First-principles data

formula; space group; case; measured; theory; remark; calculated smallest valence-to-conduction band gap at the same k-point [eV]
BaPbSn2O6; Amm2; +3% biaxial strain in the (001) plane; -; HSE06@PBE; -; 2.174
lutetium yttrium oxide LuYO3; P3m1; biaxial ε_∥ = -1%, (0001) plane; -; DFT-PBEsol; -; 4.445
GaSbN2; P3m1; -; -; PBE+D3; doubtful: the gap is so narrow that the bands may be crossed or inverted; 0.481
ordered Zr0.25Ti0.75O2; Cm; -; -; DFT-PBEsol; -; 2.909
yttrium aluminum selenide YAlSe3; R32; -; -; HSE06@PBE; -; 2.110
HfZr4O10; I4/m; +0.75% biaxial strain in the (001) plane; -; HSE06@PBE; -; 5.549
Mg2ZnO3; P3m1; P3m1 order with 17% unlike pairs; -; DFT-PBEsol; -; 1.710
indium gallium antimonide In2GaSb3; Imm2; uniaxial [010] strain of +1.6%; -; DFT (r2SCAN); doubtful: the gap is so narrow that the bands may be crossed or inverted; 0.026
ordered PbS0.5Se0.5; P4/mmm; -; PbS0.5Se0.5 (alloy, Fm-3m): band gap = 0.33 eV (300 K); DFT (r2SCAN); -; 0.561
barium zirconium titanium oxide Ba2ZrTiO6; P4/mmm; biaxial ε_∥ = +2%, (001) plane; -; DFT-PBEsol; -; 2.210
beta-BiI; -; +4.5% biaxial (001) strain at constant perpendicular cell length; unstrained BiI (C2/m): band gap = 0.09 eV (ARPES); hybrid DFT (HSE06); -; 0.929
Sn3GeSi2N8; Pm; +1.6% biaxial strain in the (010) plane, other dimensions held; -; PBE+D3(BJ); -; 0.839